Ga4NPSbAs (I-4, no. 82) by PET-OMat-S (machine-learned potential) → energy of formation -0.2 eV/atom
cubic TiS2, (110) biaxial strain, ε = -0.75% by PET-MAD-S 1.6+D3(BJ) (machine-learned potential) → lowest optical phonon at the zone centre (negative if imaginary) 109.3 cm⁻¹
Cd2HgS2Te (Imm2), -1.5% biaxial strain in the (010) plane by Stillinger-Weber (force field) → lowest optical phonon at the zone centre (negative if imaginary) 67.14 cm⁻¹
Ti-Cu compound Ti3Cu4 (I4/mmm, no. 139), ε_[001] = +0.5%, uniaxial by r²SCAN → volume 14 Å³/atom; vs observed: unstrained Ti3Cu4 (I4/mmm): volume 13.86 Å³/atom (diffraction)
La-Ni-Cu compound LaNi3Cu2 (Cmmm, no. 65) by HSE → energy of formation -0.2 eV/atom; vs observed: LaNi3Cu2 (P6/mmm): formation enthalpy -128.3 kJ/mol (298 K)
B3NP2 (Imm2, no. 44), ε_[010] = +3%, uniaxial by LDA → volume 10 Å³/atom
Na2ThP2 (sodium thorium phosphide) (P-3m1, no. 164) by LDA+SOC → mean electron mass 0.56 m_e
B2AsSb (R3m) by r²SCAN (remark: without LO-TO splitting) → top optical phonon 676 cm-1
Zr-Ti-Zn-Ga compound ZrTiZnGa (I-4m2, no. 119) by HSE (remark: without LO-TO splitting) → top optical phonon 252 cm-1
VPbO2 (R-3m) by r²SCAN (remark: doubtful: the cells may be in different spin or electronic states, so their differences needn't come from the stated change) → density of states within about 0.2 eV of the Fermi level 0.500 states/eV per atom, mean Fermi velocity 3.112 10⁵ m/s, spin polarisation near the Fermi level 85.27 %
Au-Cu-Sn compound Au2CuSn (R3m, no. 160), (10-10) biaxial strain, ε = -1.5% by r2SCAN+D3(BJ)-ATM (remark: doubtful) → energy relative to the unstrained cell 1.319 meV/atom
Al2BP2As (I-4m2, no. 119), (001) biaxial strain, ε = -1.6% by PET-OMat-S (machine-learned potential) → volume 18 Å³/atom
Cu2CrS4 (copper chromium sulfide) (I-42m, no. 121), under an applied pressure of 8 GPa by HISS → calculated smallest direct gap 1.490 eV
Ge6SiC (P3m1) by GGA-PBEsol → density of states within about 0.2 eV of the Fermi level 0.099 states/eV per atom
Co-Fe-Cu compound CoFe3Cu (P2/m, no. 10) by EAM (force field) → elastic Debye temperature 306.3 K
Al3B3As4Sb2 (P3m1, no. 156), (0001) biaxial strain, ε = -1.5% by r²SCAN (remark: without LO-TO splitting) → top optical phonon 620 cm-1
La-Pt-Cu compound LaPt2Cu2 (P4/mmm, no. 123) by HSE → calculated band gap 0.0 eV
Ca2Cu4SeS3 (Cm, no. 8) by SevenNet-l3i5+D3(BJ) (machine-learned potential) (remark: without LO-TO splitting) → top optical phonon 310 cm-1
Cs2KRbAu2P2 (Pm, no. 6), under an applied pressure of 8 GPa by HSE → volume 26 Å³/atom
In2AlNAs2 (P3m1, no. 156) by r²SCAN → energy of formation -0.2 eV/atom
CsMgCuSe2 (Cmme) by MACE-MPA-0 (machine-learned potential) → volume 31 Å³/atom
MgLu2SnO6 (magnesium lutetium tin oxide) (R-3, no. 148), at the lattice parameters of MgLa2SnO6 by HSE → calculated band gap 5.0 eV
NaAgTe (sodium silver telluride) (F-43m, no. 216) by GGA-PBEsol → volume 26 Å³/atom
CaNa2S2 (calcium sodium sulfide) (P-3m1, no. 164) by rev-vdW-DF2 → bulk modulus 40 GPa
La2AsS (P4/mmm) by LDA → energy of formation -2.0 eV/atom
Sr-Nb-Ir-Al compound SrNbIr2Al (I-4m2, no. 119) by HSE → calculated band gap 0.0 eV
Ti-Os compound TiOs (R-3m, no. 166) by GGA-PBEsol → volume 14 Å³/atom; vs observed: TiOs (Pm-3m): volume 14.61 Å³/atom (diffraction)
CaMg2Se3 (calcium magnesium selenide) (Immm, no. 71) by r²SCAN (remark: without LO-TO splitting) → top optical phonon 245 cm-1
HfMoGaC (hafnium molybdenum gallium carbide) (P-3m1, no. 164) by AM05 → volume 14 Å³/atom
Ga2AsSb (P3m1, no. 156), ε_[11-20] = -1.2%, uniaxial by MACE-MPA-0 (machine-learned potential) → energy relative to the unstrained cell 0.830 meV/atom, uniaxial stress, positive in tension -0.830 GPa
Ta3Nb3As3Sb2P (C2, no. 5), (001) biaxial strain, ε = -0.75% by PET-MAD-S 1.6+D3(BJ) (machine-learned potential) → volume 18 Å³/atom
ScSi2 (scandium silicide) (Cmcm, no. 63) by MS-PBEl → density of states within about 0.2 eV of the Fermi level 0.363 states/eV per atom